r²SCAN gives Zr2CuAs4 (P-4m2) a volume of 18.5 Å³ per atom.

r²SCAN predicts that Hg2Tl4Cl3F (C222) (remark: doubtful) has a mean electron effective mass of 0.34 electron masses.

r²SCAN predicts that ordered Ti0.5Hf0.5Ir (P4/mmm) (at the lattice parameters of ScHfIr2) has a resistivity times mean free path, ρλ (in the basal plane) of 14.53 10⁻¹⁶ Ω m² and a resistivity times mean free path, ρλ (along c) of 9.551 10⁻¹⁶ Ω m².

PBEsol gives wurtzite GaP (P63mc) (-1.5% biaxial strain in the (11-20) plane) a volume of 19.6 Å³ per atom. In experiments on unstrained GaP (F-43m), the volume is 20.24 Å³/atom (diffraction).

SevenNet-l3i5+D3(BJ) (machine-learned potential) gives K2Na2SnO4 (C2/m) a shear modulus (Hill average) of 31.84 GPa, a Young's modulus (Hill average) of 78.77 GPa, a Poisson's ratio (Hill average) of 0.237, a longitudinal speed of sound in a polycrystal of 5.110 km/s, a transverse speed of sound in a polycrystal of 3.000 km/s and an elastic Debye temperature of 392.9 K.

r2SCAN+rVV10 predicts that CuNiBi2In8 (I4/mmm) has a formation energy of -0.02 eV per atom.

HSE06 gives La4HfZr3Ge4 (C2/m) a volume of 25.5 Å³ per atom.

BEEF-vdW predicts that Sr2PtAl (R3m) has a formation energy of -0.64 eV per atom.

r2SCAN+D3(BJ)-ATM predicts that LaYPd2O5 (Pm) has a highest zone-centre vibration of the computed cell of 608.4 cm⁻¹ and an energy of mixing from La2Pd2O5 and Y2Pd2O5 in the P42/m structure of 9.407 meV/atom.

HSE06 gives LaY3In4O12 (Pm) a computed band gap of 4.28 eV.

PET-OMAD-S (machine-learned potential) gives Tl3SbSe3 (R3m) a formation energy of -0.30 eV per atom.

PBEsol gives ordered Sr0.8Ba0.2Te (I4/mmm) a bulk modulus of 35 GPa.

r²SCAN gives Sc3Ru2Cd (P4/mmm) a formation energy of -0.58 eV per atom.

PBEsol predicts that Ruddlesden-Popper Ba2SnO4 (I4/mmm) (+1.5% shear strain between [001] and [100]) has an energy relative to the unstrained cell of 0.487 meV/atom and a shear stress of 0.642 GPa.

PBEsol gives TaAlC2 (P4/mmm) a volume of 10.4 Å³ per atom.

PBEsol predicts that Al3As2Sb (I-4m2) (+0.75% isotropic strain within the (110) plane) has an energy relative to the unstrained cell of 0.824 meV/atom and a mean in-plane stress, positive in tension of 0.714 GPa.

GW (G₀W₀@r2SCAN) predicts that Ge (Cmcm) has a computed smallest direct gap of 0.823 eV.

HSE06 gives HfCoNiSi3 (R3m) (at a pressure of 6 GPa) a computed band gap of 0.00 eV.

PBEsol predicts that zinc-blende CdTe (F-43m) (at a pressure of 4 GPa) has a Poisson's ratio (Hill average) of 0.405, a longitudinal speed of sound in a polycrystal of 3.477 km/s, a transverse speed of sound in a polycrystal of 1.389 km/s and an elastic Debye temperature of 148.2 K. When CdTe (cubic, F-43m) at ambient pressure is measured, the Debye temperature is 160 K. When CdTe (zincblende, F-43m) at ambient pressure is measured, the Poisson's ratio is 0.41, the longitudinal speed of sound is 3.4 km/s (300 K) and the transverse speed of sound is 1.7 km/s (300 K).

r²SCAN predicts that Nb3CON (Imm2) has a formation energy of -1.32 eV per atom.

r2SCAN+SOC predicts that VGa (Cmcm) (+1.5% biaxial strain in the (001) plane) has a density of states within about 0.2 eV of the Fermi level of 0.509 states/eV per atom, a mean Fermi velocity of 2.948 10⁵ m/s, an energy relative to the unstrained cell of 4.049 meV/atom and a mean in-plane stress, positive in tension of 2.965 GPa.

PBEsol predicts that Au3In (P63/mmc) has a formation energy of -0.13 eV per atom.

HSE06 gives FeRh3Al2 (P4/mmm) (+1.5% uniaxial strain along [100]) a volume of 13.3 Å³ per atom.

PBEsol predicts that Nb2MoAlC2 (P6_3mc) has a formation energy of -0.50 eV per atom.

LDA predicts that LaFClI (R3m) (-1.5% isotropic strain within the (0001) plane) has a computed smallest direct gap of 2.703 eV.

rVV10 predicts that LaHBrI (R3m) (at 1.5 GPa) has a volume of 26.6 Å³ per atom.

HSE06 predicts that 33R-SiC (-0.5% isotropic strain within the (11-20) plane) has a computed smallest direct gap of 4.125 eV. As measured, unstrained SiC (3C, F-43m) has a smallest direct gap of 6.0 eV (298 K).

HISS predicts that Zr2HfN (Immm) has a computed band gap of 0.00 eV.

PBEsol predicts that Mg2SSe (R-3m) (remark: doubtful) has a mean lattice thermal conductivity at 300 K of 5.577 W/(m K), a lattice thermal conductivity across the c axis at 300 K of 5.526 W/(m K), a lattice thermal conductivity along the c axis at 300 K of 5.680 W/(m K) and a mean lattice thermal conductivity at 300 K with a single isotope of each element of 5.745 W/(m K).

HSE12s+SOC predicts that TiZrGe (P4/nmm) has a density of states within about 0.4 eV of the Fermi level of 0.703 states/eV per atom.

PET-OMAD-S+D3(BJ) (machine-learned potential) predicts that BeZn2CdS4 (P-42m) has a bulk modulus of 81 GPa.

PET-MAD-S 1.6 (machine-learned potential) predicts that CaCu2Zn2 (I4/mmm) has an elastic constant C44 of 32.21 GPa, a Poisson's ratio (Hill average) of 0.371, a longitudinal speed of sound in a polycrystal of 4.159 km/s, a transverse speed of sound in a polycrystal of 1.882 km/s and an elastic Debye temperature of 244.5 K.